First-principles data

| crystal | space group | system | theory | remark | result | experimental value |
|---|---|---|---|---|---|---|
| Ti₃AlC | #63 | - | r2SCAN+D3(BJ)-ATM | - | electronic DOS in a window of about ±0.4 eV centered on the Fermi energy 0.615 states/eV per atom | - |
| Sr2ZnGa4Al3 | P-4m2 | neutral Sr vacancy, 30-atom cell, from the pure elements | PET-OMat-S (machine-learned potential) | - | formation energy 2.70 eV | - |
| monoclinic wolframite-type CuWO4 | P2/c | - | PBEsol | not the ground state | electronic DOS in a window of about ±0.4 eV centered on the Fermi energy 0.327 states/eV per atom; spin polarization around the Fermi energy -45.16 %; maximum local spin moment 0.618 μ_B | CuWO4 (triclinic cuproscheelite, P-1): ordered moment 0.67 μB (for Cu) |
| Ru₂IrO₆ | - | (0001) film, around 8 Å thick, {111} surface in the parent cubic setting, substitutional S on the outermost O sites | HSE06 | - | electronic DOS in a window of about ±0.2 eV centered on the Fermi energy 0.407 states/eV per atom | - |
| SrCaZn₂Cl₈ | #82 | - | r²SCAN | - | electron effective mass 0.42 mₑ | - |
| HfZrCu6 | R-3 | - | PBEsol | - | single-crystal elastic constant C33 290.9 GPa; single-crystal elastic constant C44 18.34 GPa; Hill-averaged Poisson ratio 0.403; isotropic aggregate V_P 4.484 km s⁻¹; polycrystalline transverse sound velocity 1.806 km s⁻¹; θ_D from the mean sound velocity 253.0 K | - |
| Ti₃TaSn₂ | #164 | (101̄0) surface plane, 4.0-Å-thick slab | r²SCAN | - | computed energy gap 0.00 eV | - |
| GaAl₃As₄ | #156 | neutral arsenic vacancy (site 4 of 8), 64-atom cell, μ_i = μ_i(pure element) | HSE06 | doubtful: it includes the strain energy of another functional's geometry | formation energy 4.26 eV | - |
| Hf₃NbCN₂ | #44 | (010) surface plane, 9.0-Å-thick slab | PBEsol | - | electron work function 3.18 eV | - |
| HgZn₃STe₃ | #156 | neutral mercury-on-sulfur antisite, 32-atom cell, μ_i = μ_i(pure element) | r2SCAN+SOC | doubtful: it includes the strain energy of another functional's geometry | formation energy 3.03 eV | - |
| LaGaN2 | P3121 | - | LAK | doubtful: it includes the strain energy of another functional's geometry | formation energy per atom -1.10 eV per atom | - |
| Pb4CdS5 | Immm | (100) surface, 8.2 Å film | rev-vdW-DF2 | doubtful: the cells may differ in a second way, such as a distortion that only some of them made, so their differences needn't come from the stated change | ionization energy 4.78 eV | - |
| BaAlAsPO₈ | #156 | - | r²SCAN | - | bulk modulus 78 GPa | - |
| BaSrMgPd | #160 | (112̄0) surface plane, 9.1-Å-thick slab | r2SCAN+SOC | - | electronic DOS in a window of about ±0.2 eV centered on the Fermi energy 0.638 states/eV per atom | - |
| InGa₆AlN₈ | #216 | neutral native indium interstitial, 32-atom cell, μ_i = μ_i(pure element) | optB88-vdW | doubtful: it includes the strain energy of another functional's geometry | formation energy 10.77 eV | - |
| UWB₄ | #65 | - | LDA | - | electronic DOS in a window of about ±0.4 eV centered on the Fermi energy 0.798 states/eV per atom | - |
| SrLaCoH₆ | #216 | (110) surface plane, 7.7-Å-thick slab | HSE06 | doubtful: it includes the strain energy of another functional's geometry | surface energy 0.89 J/m² | - |
| Y₆Ge₂BiTe₃ | #12 | - | HSE06 | - | electronic DOS in a window of about ±0.4 eV centered on the Fermi energy 0.203 states/eV per atom | - |
| monoclinic gallium(III) sulfide | - | - | HSE06 | - | volume 22.1 Å3/atom | volume 21.34 Å³/atom (294 K, diffraction) |
| Ba4Mg3Zn | P4/mmm | - | HISS | - | electronic DOS in a window of about ±0.4 eV centered on the Fermi energy 0.795 states/eV per atom | - |
| MnCr₂S₄ (manganese thiochromite) | #2 | neutral native manganese interstitial, 28-atom cell, μ_i = μ_i(pure element) | LDA | doubtful: it includes the strain energy of another functional's geometry | formation energy 0.35 eV | - |
| Ta₂CN | #187 | (112̄0) surface plane, 5.9-Å-thick slab | r2SCAN+SOC | - | electron work function 4.48 eV | - |
| Na₆CrFeSi₂C₂O₁₄ | #6 | - | PBEsol | not the ground state | formation energy per atom -2.01 eV per atom | - |
| IrIn₂ | - | (110) film, film thickness ~9 Å | rMS-RPBEl | - | electron work function 4.20 eV | - |
| α-CuP₂O₄H₄ | - | - | PBEsol+D3(BJ)+U | - | maximum local spin moment 0.739 μ_B | - |
| Ta₅As₂P₃ | #187 | neutral phosphorus-on-arsenic antisite, 30-atom cell, μ_i = μ_i(pure element) | PET-MAD-S 1.6 (machine-learned potential) | - | formation energy -0.68 eV | - |
| ZrTa₂C₃ | #139 | - | r²SCAN | - | electronic DOS in a window of about ±0.2 eV centered on the Fermi energy 0.287 states/eV per atom | - |
| Pd | Fm-3m | Re substituting for Pd, 1 in 27 | r²SCAN | - | unit cell dimension a 3.903 Å; average distance from the dopant site to its 12 nearest neighbors 2.711 Å; relative change in volume per atom -0.239 % | - |
| Zr₈Cu | #139 | - | r²SCAN | - | unit cell dimension a 9.534 Å; c-axis lattice parameter 4.337 Å; theoretical density 6.684 g cm⁻³; mean NN distance 3.101 Å; minimum interatomic distance 3.094 Å | - |
| Cs₃TlGa₂O₆ | #12 | - | PBEsol | - | mean electronic dielectric constant ε_∞ 5.109; static refractive index n(0) averaged over directions 2.260 | - |
| MgZnGa6 | P4/mmm | neutral Mg vacancy, 32-atom cell, from the pure elements | HSE06 | doubtful: it includes the strain energy of another functional's geometry | formation energy 0.40 eV | - |
| Ti₄CoZn₃ | #123 | (110) surface plane, 8.5-Å-thick slab | r²SCAN | - | magnetic moment per atom 0.39 Bohr magnetons per atom | - |